DFT results

Rb2NaCaF6 in #225 (at a pressure of 12 GPa) was studied in PET-OMAD-S (machine-learned potential) (remark: without LO-TO splitting), where its maximum zone-center phonon frequency (no LO-TO splitting) equals 573 1/cm.
Within r²SCAN, MgRuO4 in Pnc2 (-0.8% biaxial strain in the (001) plane) (remark: without LO-TO splitting) is found to have a maximum zone-center phonon frequency (no LO-TO splitting) of 723 1/cm.
Within PET-OMAD-S (machine-learned potential), Ca2IrH5 in #107 (remark: without LO-TO splitting) is found to have a maximum zone-center phonon frequency (no LO-TO splitting) of 1949 1/cm.
SbB3P2As2 in P3m1 was studied in r²SCAN (remark: without LO-TO splitting), where its maximum zone-center phonon frequency (no LO-TO splitting) equals 773 1/cm.
Within PET-MAD-S 1.6 (machine-learned potential), Mg3Pb4S7 in #166 ([0001] axis strained uniaxially by +1.5%) (remark: without LO-TO splitting) is found to have a maximum zone-center phonon frequency (no LO-TO splitting) of 331 1/cm.
Within SevenNet-0 (machine-learned potential), RuRh2Zn in #119 (remark: without LO-TO splitting) is found to have a maximum zone-center phonon frequency (no LO-TO splitting) of 203 1/cm.
Within LDA, Mg2NiAg in #225 (remark: without LO-TO splitting) is found to have a maximum zone-center phonon frequency (no LO-TO splitting) of 293 1/cm.
ordered Mg0.5Hg0.5Se0.75Te0.25 in #160 (constrained to the Cd2Hg2Se3Te lattice) was studied in r²SCAN (remark: without LO-TO splitting), where its maximum zone-center phonon frequency (no LO-TO splitting) equals 297 1/cm.
Within r²SCAN, CuAgSn8 in #21 (remark: without LO-TO splitting) is found to have a maximum zone-center phonon frequency (no LO-TO splitting) of 144 1/cm.
Within GGA-PBEsol, CsK2TlCl4 in #10 (under biaxial strain of +2.4% in the (001) plane) (remark: without LO-TO splitting) is found to have a maximum zone-center phonon frequency (no LO-TO splitting) of 149 1/cm.
Within r²SCAN, TaNi5 in #216 ([111] axis strained uniaxially by -2.4%) (remark: without LO-TO splitting) is found to have a maximum zone-center phonon frequency (no LO-TO splitting) of 472 1/cm.
Within GGA-PBEsol, Ba2MgS3 in #164 (constrained to the Sr2MgS3 lattice) (remark: without LO-TO splitting) is found to have a maximum zone-center phonon frequency (no LO-TO splitting) of 325 1/cm.
Within r²SCAN, HfSiO4 in #141 (remark: without LO-TO splitting) is found to have a maximum zone-center phonon frequency (no LO-TO splitting) of 1026 1/cm. When it is measured, the highest zone-centre phonon is 1022 cm⁻¹ (powder, Raman spectroscopy).
Within MACE-MPA-0 (machine-learned potential), Hf2InN in #166 (remark: without LO-TO splitting) is found to have a maximum zone-center phonon frequency (no LO-TO splitting) of 353 1/cm.
ordered Cd0.5Hg0.5S in #160 was studied in HSE06 (remark: without LO-TO splitting), where its maximum zone-center phonon frequency (no LO-TO splitting) equals 294 1/cm.
ordered CdS0.6Te0.4 in #119 ([001] axis strained by -2.25%, remaining dimensions unchanged) was studied in r²SCAN (remark: without LO-TO splitting), where its maximum zone-center phonon frequency (no LO-TO splitting) equals 278 1/cm.
Within MACE-MPA-0 (machine-learned potential), TaTi2SiC4 in P3m1 (-2.4% uniaxial strain along [0001], other dimensions held) (remark: without LO-TO splitting) is found to have a maximum zone-center phonon frequency (no LO-TO splitting) of 612 1/cm.
Ca2CdTe2S in #71 was studied in WC (remark: without LO-TO splitting), where its maximum zone-center phonon frequency (no LO-TO splitting) equals 239 1/cm.
SrNi2Si in Pmmn was studied in r²SCAN (remark: without LO-TO splitting), where its maximum zone-center phonon frequency (no LO-TO splitting) equals 397 1/cm.
Ruddlesden–Popper Sr3Ti2O7 in I4/mmm (+1.6% biaxial strain in the (001) plane) was studied in GGA-PBEsol (remark: without LO-TO splitting), where its maximum zone-center phonon frequency (no LO-TO splitting) equals 698 1/cm.
Within HSE06, B2 TiCu in #221 (remark: doubtful: a missing or small moment may come from starting with too little spin, or none; without LO-TO splitting) is found to have a maximum zone-center phonon frequency (no LO-TO splitting) of 174 1/cm.
Within r²SCAN, Pb4CGe3 in #115 ((001) plane strained biaxially by +3%, remaining dimensions unchanged) (remark: without LO-TO splitting) is found to have a maximum zone-center phonon frequency (no LO-TO splitting) of 350 1/cm.
Within PET-OMat-S (machine-learned potential), Ba2AlTaO6 in Fm-3m (remark: without LO-TO splitting) is found to have a maximum zone-center phonon frequency (no LO-TO splitting) of 747 1/cm.
Within r²SCAN, ScSn2TaO6 in #38 (remark: without LO-TO splitting) is found to have a maximum zone-center phonon frequency (no LO-TO splitting) of 749 1/cm.
Within HSE06, CsAg2Cl3 in #71 (remark: without LO-TO splitting) is found to have a maximum zone-center phonon frequency (no LO-TO splitting) of 208 1/cm.
SrAg2GaSn in #44 was studied in HSE06 (remark: without LO-TO splitting), where its maximum zone-center phonon frequency (no LO-TO splitting) equals 195 1/cm.
RbCa2Cl5 in #71 (shear strain of +2.4% between the [010] and [100] directions) was studied in PET-OMAD-S (machine-learned potential) (remark: without LO-TO splitting), where its maximum zone-center phonon frequency (no LO-TO splitting) equals 252 1/cm.
Within HSE06, Sc3CoNi2 in #123 (remark: doubtful; without LO-TO splitting) is found to have a maximum zone-center phonon frequency (no LO-TO splitting) of 259 1/cm.
Within HSE06, BaLa2InN in P4/mmm (remark: without LO-TO splitting) is found to have a maximum zone-center phonon frequency (no LO-TO splitting) of 277 1/cm.
Within PET-OMat-S (machine-learned potential), Pb3Zn2Se2Te3 in #160 (remark: without LO-TO splitting) is found to have a maximum zone-center phonon frequency (no LO-TO splitting) of 171 1/cm.
Pt3Al in Pm-3m (-1.6% biaxial strain in the (110) plane) was studied in CHGNet 0.3.0 (machine-learned potential) (remark: without LO-TO splitting), where its maximum zone-center phonon frequency (no LO-TO splitting) equals 223 1/cm.
Within Stillinger-Weber (force field), ordered Zn0.25Hg0.75Se0.5Te0.5 in #35 (remark: without LO-TO splitting) is found to have a maximum zone-center phonon frequency (no LO-TO splitting) of 286 1/cm.